First-principles data

crystal; symmetry; system; functional; remark; result; observed
Ge3Si5; R3m; neutral Ge vacancy defect (site 1 of 3), 32-atom cell, Si-rich growth conditions; PET-OMat-S (machine-learned potential); -; formation enthalpy 3.45 eV; -
delta-AuSn(10-10) surface; -; 3.8 Å thick layer; DFT-PBE; -; surface energy σ 0.57 J/m²; -
Ga3AlN2P2; Cmm2; Zn substitutional on Ga (site 2 of 2), 8.33% Zn-doped; DFT (LDA); -; theoretical energy separation between the highest filled and lowest empty states 0.000 eV; -
K2As2SnS6; P-3; -; MACE-MPA-0 (machine-learned potential); -; formation energy from the elements -0.61 eV atom⁻¹; -
rock-salt InP; -; O substitutional on P, 1 out of 16; RPBE; doubtful; DOS near EF (about ±0.4 eV) 0.392 states/eV per atom; -
WMoS3Te; -; ultrathin sheet; TPSS; doubtful; EA 4.43 eV; -
BiSbSTe2; Cm; -; DFT-PBE; doubtful: it includes the strain energy of another functional's geometry; formation energy from the elements -0.21 eV atom⁻¹; -
Co3PtSi4; R3; -; DFT-PBEsol; -; DOS near EF (about ±0.4 eV) 0.363 states/eV per atom; -
trigonal Te; P3121; -; DFT-PBEsol; -; average volume per atom 31.8 Å^3/atom; volume 34.00 Å³/atom (diffraction)
W2Si3Ge; Amm2; -; PET-MAD-S 1.6 (machine-learned potential); -; bulk elastic modulus 193 GPa; -
SiO2; P6322; -; DFT-PBE; -; "theoretical max. energy gap near EF 5.443 eV; theoretical energy separation between the highest filled and lowest empty states 5.443 eV"; SiO2 (phase not stated): band gap 8.6 eV (bulk)
Mg5ZnO6; C2/m; N substitutional on O (next to 5 Mg and 1 Zn), 1 out of 12; DFT-PBE; -; ΔE_sub 5.53 eV; -
Rh(1 1 1) surface; -; 6.5 Å thick layer; PET-OMAD-S (machine-learned potential); -; surface energy σ 2.13 J/m²; -
HfTiN2F2; Pm; O substitutional on F (next to 2 Hf and 1 Ti), 1 out of 8; DFT-PBEsol; -; "length of lattice vector a 4.837 Å; unit cell dimension b 3.214 Å; c lattice constant 4.748 Å; mean distance between the dopant and its 3 nearest neighbours 2.079 Å; ΔV/V (per-atom volumes) -0.861 %"; -
Al3Sn; I4/mmm; neutral Al vacancy (site 2 of 2), 32-atom cell, Al-rich; DFT-PBE; doubtful: it includes the strain energy of another functional's geometry; formation enthalpy -0.14 eV; -
Cs2SeBr6(1 1 1) surface; Fm-3m; 18.5 Å thick layer; SCAN; -; ionization potential (IP) 6.45 eV; -
TiIrO4; Cmmm; neutral Ir vacancy defect, relative to the pure elements, supercell of 24 atoms; revPBE; doubtful: it includes the strain energy of another functional's geometry; formation enthalpy 2.79 eV; -
In6Al(1 0 0) surface; C2/m; 11.7 Å thick layer; DFT-PBE; -; surface energy σ 0.31 J/m²; -
Ge2TeSe; Pmc21; ultrathin sheet, layer count 4; DFT (LDA); -; theoretical lowest direct band-gap energy E_dir 0.258 eV; -
Zn5SSe2Te2; R3m; -; SevenNet-0+D3(BJ) (machine-learned potential); without LO-TO splitting; maximum zone-center phonon frequency (no LO-TO splitting) 276 cm^-1; -
InSb3SeTe5; Pm; ultrathin sheet, 1 monolayer; PBE+D3(BJ); -; "avg. NN distance rNN 2.943 Å; thickness excluding van der Waals radii 7.215 Å; length of lattice vector a 4.192 Å; unit cell dimension b 7.233 Å"; -
InGaAl2O6; Cm; -; mBJ; -; CBM effective mass 0.40 m_0; -
γ-TiAl; -; -; DFT-PBE; -; formation energy from the elements -0.41 eV atom⁻¹; formation enthalpy -72.7 kJ/mol
VW2; Fmmm; (001) surface, 6.5 Å film; DFT-PBEsol; -; DOS near EF (about ±0.2 eV) 1.050 states/eV per atom; -